formula  space group  system  theory  remark  result  lab value
ordered MoSSe0.5Te0.5  -  sheet  HSE12s  doubtful  ionization energy 6.1 eV  -
Ga2STe2  Imm2  -  r²SCAN  -  transverse speed of sound in a polycrystal 1.960 km/s; elastic Debye temperature 209.6 K  -
CuRuNb2  P4/mmm  -  PET-OMat-S (machine-learned potential)  -  elastic constant C11 175.8 GPa; elastic constant C12 222.8 GPa; elastic constant C13 184.2 GPa; elastic constant C33 199.9 GPa; elastic constant C44 60.88 GPa  -
Sn2ZrFe2  I4/mmm, tetragonal  -  GGA-PBEsol  -  spin polarisation near the Fermi level -45.22 %; largest spin moment on one atom 2.420 μB  -
BZO (BaZrO3)  I4/mcm, tetragonal  -  PET-OMat-S (machine-learned potential)  doubtful  volume 15 Å³/atom  BaZrO3 (Pm-3m): volume = 14.73 Å³/atom (diffraction)
MoHfZrN3  I4mm, tetragonal  -  GGA-PBEsol  -  volume 11 Å³/atom  -
Mo4Re  I4/m  -  TM  -  density of states within about 0.2 eV of the Fermi level 0.813 states/eV per atom  -
U2PN2  I4/mmm, tetragonal  -  HSE  doubtful: differences from other cells or methods may come from unequal k-meshes, smearings or other settings  largest spin moment on one atom 1.195 μB  U2PN2 (P-3m1): ordered moment = 1.7 μB (for U, 4.2 K)
IrBa2C6  Fm-3m, cubic  -  LDA  doubtful: it includes the strain energy of another functional's geometry  formation energy 1.5 eV/atom  -
PdAg6  R-3, rhombohedral  -  HSE  -  lowest optical phonon at the zone centre (negative if imaginary) 87.28 cm⁻¹  -
PbTiSr2O6  R3, rhombohedral  on the lattice of Sr2ZrPbO6  GW (G0W0@r2SCAN)  -  calculated band gap 2.6 eV  -
C5H11NO2  P21/c, monoclinic  at 6 GPa  rVV10  doubtful  hole mass (harmonic mean over directions) 3.082 m_e  -
BiScS3  R3c, rhombohedral  -2% biaxial strain in the (0001) plane  r²SCAN  doubtful: two programs disagree under PBEsol  hole mass (harmonic mean over directions) 0.981 m_e  -
La3Co2O7  I4/mmm  -  GGA-PBEsol  -  volume 12 Å³/atom  -
RbCuGe2  P42/mmc  -  r²SCAN  doubtful: two programs disagree under PBEsol  volume 42 Å³/atom  -
Al3AgNiPtZr3  P-62m, hexagonal  -  vdW-DF2  doubtful: it includes the strain energy of another functional's geometry  energy relative to the P-6 order -1.188 meV/atom  -
lithium iron dioxide (LiFeO2)  I41/amd, tetragonal  spins up-down-up-down  MS0  doubtful: the cells may be in different spin or electronic states, so their differences needn't come from the stated change  density of states within about 0.4 eV of the Fermi level 0.210 states/eV per atom; largest spin moment on one atom 2.771 μB; energy relative to the parallel start -280.6 meV per Fe atom  LiFeO2 (tetragonal, I41/amd): ordered moment = 4.5 μB (for Fe, 77 K)
PbCd3Se2S2  P1  P1 order with 50% unlike pairs  GGA-PBEsol  -  volume 26 Å³/atom  -
C2H6Zn  P21/c, monoclinic  -  r2SCAN+rVV10  -  lattice constant a 3.826 Å; lattice constant b 6.656 Å; lattice constant c 7.411 Å; density 1.915 g/cm³; mean distance to the nearest neighbour 1.187 Å; β of the conventional cell 118.7 °  a = 7.457 Å (single crystal, 150 K, single-crystal X-ray diffraction, on the paper's own axes)
ordered NaLiMg0.5Zn0.5Te2  Cm, monoclinic  -  r²SCAN  -  volume 27 Å³/atom  -
Cu2BaP2  I4/mmm, tetragonal  -  PET-OMat-S (machine-learned potential)  -  shear modulus (Hill average) 34.13 GPa; Young's modulus (Hill average) 87.05 GPa; elastic constant C11 135.3 GPa; elastic constant C12 29.18 GPa; elastic constant C13 49.00 GPa; elastic constant C33 72.27 GPa  -
RhIrBaO6  P312, trigonal  -  PBEsol+DMFT  -  largest lasting moment of a d shell in the paramagnet 0.049 μB; largest instantaneous moment of a d shell 1.281 μB; mass enhancement of the quasiparticles 1.011  -
Zn2MgK3As3O12  C2, monoclinic  -  TASK  -  calculated band gap 5.3 eV  -
ordered Ga0.2In0.6Al0.2N  R3m, rhombohedral  -1.5% uniaxial strain along [11-20]  GGA-PBEsol  -  volume 14 Å³/atom  -
Pd6MnCr  P4/mmm, tetragonal  -  GGA-PBEsol  -  formation energy -0.1 eV/atom  -
TaMo4Se10  P1  at 1.5 GPa  rev-vdW-DF2  -  volume 20 Å³/atom  -
Cu4Co3Ta3  P3m1, trigonal  -  GGA-PBEsol  -  volume 13 Å³/atom  -
CrCsAs2S7  C2, monoclinic  -  LDA+U  not the ground state  largest spin moment on one atom 3.120 μB  -
CoBaO2H  P4/mmm, tetragonal  -  GGA-PBEsol  -  density of states within about 0.2 eV of the Fermi level 0.623 states/eV per atom; spin polarisation near the Fermi level -62.72 %; shear modulus (Hill average) 76.96 GPa; Young's modulus (Hill average) 194.0 GPa; elastic constant C11 221.9 GPa; elastic constant C12 120.2 GPa  -
InGa2Al2P5  I-4m2  -3% biaxial strain in the (001) plane  GGA-PBEsol  -  lattice constant a 3.796 Å; lattice constant c 28.54 Å; density 3.739 g/cm³; mean distance to the nearest neighbour 2.358 Å; shortest distance from Al to its first shell of neighbours 2.352 Å; longest distance from Al to its first shell of neighbours 2.354 Å  -
ordered Sb2S0.5Se1.5Te  R3m, rhombohedral  -  r2SCAN+D3(BJ)  -  volume 28 Å³/atom  -
ilmenite-type ZnSiO3  R-3  +2% biaxial strain in the (10-10) plane  r²SCAN  -  mean electron effective mass 0.35 m_e  -